HfGe in Cmcm was studied in DFT (r2SCAN), where its modulus of rigidity equals 67 GPa and its modulus of elasticity in tension equals 172 GPa. Hf2Zn3Al3 in Pmmm was studied in DFT (r2SCAN), where its modulus of rigidity equals 85 GPa and its modulus of elasticity in tension equals 204 GPa. Within DFT (r2SCAN), Th2Au2In in P4/mbm is found to have a modulus of rigidity of 30 GPa and a modulus of elasticity in tension of 82 GPa. Within DFT (r2SCAN), LiPt7 in Fm-3m is found to have a modulus of rigidity of 83 GPa and a modulus of elasticity in tension of 224 GPa. Within DFT (r2SCAN), Sc2SiSe in Cmcm is found to have a modulus of rigidity of 63 GPa and a modulus of elasticity in tension of 153 GPa. Experiment gives FeSi (P213) a shear modulus of 116.5 GPa (ultrasonic interferometry with synchrotron X-rays) and a Young's modulus of 310 GPa. Within DFT (r2SCAN), naquite (iron monosilicide) is found to have a modulus of rigidity of 134 GPa and a modulus of elasticity in tension of 328 GPa. Within DFT (r2SCAN), Hf2HgN in Cmcm is found to have a modulus of rigidity of 82 GPa and a modulus of elasticity in tension of 211 GPa. Within DFT (r2SCAN), TbHfN2 in R-3m is found to have a modulus of rigidity of 163 GPa and a modulus of elasticity in tension of 394 GPa. As measured, FeAl2O4 (hercynite, spinel, Fd-3m) has a shear modulus of 84.5 GPa (single crystal, 298 K). Within r2SCAN+U, ferrous aluminate (FeAl2O4) in I4_1/amd is found to have a modulus of rigidity of 86 GPa and a modulus of elasticity in tension of 227 GPa. Within r2SCAN+rVV10, Sb2TeI in R-3m is found to have a modulus of rigidity of 13 GPa and a modulus of elasticity in tension of 32 GPa. Within DFT (r2SCAN), Mg8CrIr7F48 in R-3 is found to have a modulus of rigidity of 29 GPa and a modulus of elasticity in tension of 67 GPa. LaCoSb2 in P4/nmm was studied in DFT (r2SCAN), where its modulus of rigidity equals 37 GPa and its modulus of elasticity in tension equals 94 GPa. KCrUO6(NO3) in P2_1/c was studied in DFT (r2SCAN), where its modulus of rigidity equals 9 GPa and its modulus of elasticity in tension equals 23 GPa. Within r2SCAN+rVV10, RhInSb in F-43m is found to have a modulus of rigidity of 31 GPa and a modulus of elasticity in tension of 86 GPa. KPd2Hg3 in P6/mmm was studied in DFT (r2SCAN), where its modulus of rigidity equals 19 GPa and its modulus of elasticity in tension equals 50 GPa. Within DFT (r2SCAN), Bi3FeNb12O36 in P1 is found to have a modulus of rigidity of 61 GPa and a modulus of elasticity in tension of 146 GPa. CaMgTi2O6 in R3 was studied in r2SCAN+U, where its modulus of rigidity equals 79 GPa and its modulus of elasticity in tension equals 203 GPa. Cr2Ir in Fd-3m was studied in DFT (r2SCAN), where its modulus of rigidity equals 155 GPa and its modulus of elasticity in tension equals 398 GPa. Within DFT-PBEsol, Rh5Si3 in Pbam is found to have a modulus of rigidity of 87 GPa and a modulus of elasticity in tension of 231 GPa. LiYI4 in P2/c was studied in DFT (r2SCAN), where its modulus of rigidity equals 5 GPa and its modulus of elasticity in tension equals 13 GPa. Within DFT (r2SCAN), Ag4ZnGa in Pnma is found to have a modulus of rigidity of 37 GPa and a modulus of elasticity in tension of 100 GPa. Within DFT (r2SCAN), HfNi4Au in F-43m is found to have a modulus of rigidity of 98 GPa and a modulus of elasticity in tension of 255 GPa. Li7Mg6 in R-3m was studied in DFT (r2SCAN), where its modulus of rigidity equals 13 GPa and its modulus of elasticity in tension equals 34 GPa. Sc3MoN4 in I-43m was studied in r2SCAN+rVV10, where its modulus of rigidity equals 175 GPa and its modulus of elasticity in tension equals 423 GPa. InAlO3 in R-3 was studied in DFT (r2SCAN), where its modulus of rigidity equals 98 GPa and its modulus of elasticity in tension equals 254 GPa. Within DFT (r2SCAN), Zr2AlC MAX phase in P6_3/mmc is found to have a modulus of rigidity of 98 GPa and a modulus of elasticity in tension of 236 GPa. Re5Co2 in R-3m was studied in DFT (r2SCAN), where its modulus of rigidity equals 107 GPa and its modulus of elasticity in tension equals 287 GPa. Rb2GeTeO6 in R3 was studied in r2SCAN+rVV10, where its modulus of rigidity equals 42 GPa and its modulus of elasticity in tension equals 106 GPa. Within DFT (r2SCAN), Ti3Cu3O in Fd-3m is found to have a modulus of rigidity of 82 GPa and a modulus of elasticity in tension of 212 GPa. B2 ScPt in Pm-3m was studied in DFT (r2SCAN), where its modulus of rigidity equals 45 GPa and its modulus of elasticity in tension equals 122 GPa. Sc3Ni3Al in Cmcm was studied in DFT (r2SCAN), where its modulus of rigidity equals 40 GPa and its modulus of elasticity in tension equals 107 GPa. PaSnSb in I4/mmm was studied in DFT (r2SCAN), where its modulus of rigidity equals 45 GPa and its modulus of elasticity in tension equals 116 GPa.